First-principles data

1. SrAuSb (P6̄m2, no. 187), uniaxially strained by -1.6% along [112̄0]: PBEsol atomic volume 27.2 Å^3/atom [measured: unstrained SrAuSb (P63/mmc): volume = 27.40 Å³/atom (diffraction)]